Compound	Symmetry	System	Method	Remark	Calculated band gap Eg [eV]	expt.
AsClSe	R3m	-	DD-PBE0	-	1.55	-
As2Ni2Sr	I4/mmm	(100)-plane biaxial strain: +1.5%	HSE12s	-	0.00	unstrained As2Ni2Sr (I4/mmm): band gap 0 eV (a metal, no gap)
LaNiZn4	P-6m2	-	GGA-PBEsol	-	0.00	-
Ta3AlC2	P63/mmc	+1.5% uniaxial strain along [1-100]	HSE06	-	0.00	-
Ni3Pd	Fmmm	-	PBEsol+SOC	-	0.00	-
ordered Mg0.25Zn0.75O	I-42m	uniaxial strain ∥ [100]: +0.5%	HSE06	-	3.04	Mg0.25Zn0.75O (alloy, wurtzite, P63mc): band gap 3.8 eV (film, 300 K, optical absorption)
ordered Ga0.8Al0.2P0.2As0.8	R3m	(0001)-plane biaxial strain: -1.5%	HSEsol	-	1.63	-
Al3BP4	P-4m2	at the lattice parameters of Ga3BP4	DD-RSH-CAM	-	1.81	-
RuAgZn2	Fm-3m	-	HSE06	-	0.00	-
O4TeZn	P2/c	(010)-plane biaxial strain: +2.4%	HSE06	-	2.73	-
AlGeSiTi2	Imm2	-	PBEsol+DMFT	-	0.00	-
As2Nb5P4Ta	Imm2	(001)-plane biaxial strain: -3%	HSE06	-	0.00	-
In3AlAs4	Pmm2	-	HISS	-	1.35	-
BeZnSe2	R3m	+2% uniaxial strain along [0001]	LC-ωPBE	-	7.95	-
CrSe4Te2W2	P3m1	-	HSE06	not the ground state; doubtful	1.19	-
CGe3Pb4	P-4m2	-	HSEsol	-	0.00	-